Computed values

Measurements on C (diamond, Fd-3m) find a smallest direct gap of 7.4 eV (single crystal, 300 K, type IIa, optical). When lonsdaleite (C) is calculated with r²SCAN, the computed E_g (direct) is 5.222 eV.

Experiment gives GaAlO3 (alloy, R-3c) a band gap of 6.45 eV (film, XPS energy-loss onset). We ran PBE0@PBE on GaAlO3 (space group Cm, monoclinic) (+4.5% uniaxial strain along [100]) and found that its computed E_g (direct) is 5.392 eV.

When Y2ScInN4 (space group I4/mmm, tetragonal) (+1% biaxial strain in the (110) plane) is calculated with PBE0, the computed E_g (direct) is 1.857 eV.

We ran optB88-vdW on Ca2H2ClBr (space group P4mm) (-3% biaxial strain in the (001) plane, other dimensions held) and found that its computed E_g (direct) is 4.073 eV.

We ran HSE06@PBE on SrCdF4 (space group P4/mmm) and found that its computed E_g (direct) is 6.122 eV.

We ran GLLB-SC on zinc-blende SnC (space group F-43m, cubic) and found that its computed E_g (direct) is 1.116 eV.

When AgInW2O8 (P2/c) is measured, the band gap is 3.12 eV (nanostructure, UV-vis diffuse reflectance). When AgInW2O8 (space group P2/c, monoclinic) (-1.6% biaxial strain in the (001) plane) is calculated with WC, the computed E_g (direct) is 1.915 eV.

When HfZrO4 (space group P21, monoclinic) (+3.6% biaxial strain in the (010) plane) is calculated with revPBE, the computed E_g (direct) is 3.935 eV.

We ran GLLB-SC on OsRu3As8 (space group C2/m) and found that its computed E_g (direct) is 1.106 eV.

When GeBi2Sb2Te7 (space group P-3m1) (-2.4% biaxial strain in the (0001) plane) is calculated with HSE06@PBE, the computed E_g (direct) is 0.577 eV.

When CSiO4 (space group I41md) is calculated with HSE06@PBE, the computed E_g (direct) is 7.098 eV.

When Pb2ZnF6 (space group Immm, orthorhombic) is calculated with rev-vdW-DF2, the computed E_g (direct) is 3.946 eV.

Experimentally, MgZnO2 (alloy, P63mc) has a band gap of 4.5 eV (film). We ran HSE06@PBE on MgZnO2 (space group P3m1, trigonal) (at 6 GPa) and found that its computed E_g (direct) is 3.740 eV.

When Ga4TeSeS2 (space group P3m1) is calculated with LDA, the computed E_g (direct) is 0.392 eV.

When Cd5ZnTe6 (space group P3m1, trigonal) (+0.75% biaxial strain in the (11-20) plane) is calculated with LDA, the computed E_g (direct) is 0.568 eV.

When Hf3Si3N8 (space group R3, rhombohedral) (+2.25% uniaxial strain along [0001]) is calculated with GLLB-SC, the computed E_g (direct) is 4.857 eV.